Calculated properties

La₂OSe₂ in Pnma; PBEsol; E_f -2.60 eV per atom
Sc2B2S5O in C2; MACE-MPA-0 (machine-learned potential); E_f -1.37 eV per atom
Hg₂SSe₂TeZn₂ in R3m; PBEsol+D3(BJ); E_f -0.31 eV per atom
beta-silicon nitride; PBE; E_f -1.10 eV per atom; vs experiment: formation enthalpy -828 kJ/mol (powder, 298.15 K, fluorine combustion calorimetry)
GeP₆Pb₃Sn₂ in P31m; LDA; E_f 0.10 eV per atom
SrHg in Pm-3m; PET-OMAD-S (machine-learned potential); E_f -0.58 eV per atom
HfMgB₄ (hafnium magnesium boride) in Immm; PET-MAD-S 1.6 (machine-learned potential); E_f -0.63 eV per atom
N₂O₁₂Si₆Sr₃ in P-3; PBEsol; E_f -2.76 eV per atom
Cu₂InGaO₄ (copper indium gallium oxide) in P-3m1; PBE; E_f -1.16 eV per atom
CHf₅NP₃ in Cm; PBE; E_f -1.15 eV per atom
PtS₃Se₃Sn₃Te₂ in Pm; PBEsol; E_f -0.31 eV per atom
Mg4SnGeSi2N8 in P1; PET-MAD-S 1.6 (machine-learned potential); E_f -0.99 eV per atom
MgCo₆Ge₆ (magnesium cobalt germanide) in P6/mmm; RPBE (remark: doubtful: it includes the strain energy of another functional's geometry); E_f -0.16 eV per atom
AlGaNbSb₂Sc in Cm; MACE-MPA-0 (machine-learned potential); E_f -0.29 eV per atom
ordered Ge₀.₄Si₀.₆ in C2/m; PBE; E_f 0.02 eV per atom
Cs6Cl5Br in Cmmm; MACE-MPA-0 (machine-learned potential); E_f -1.99 eV per atom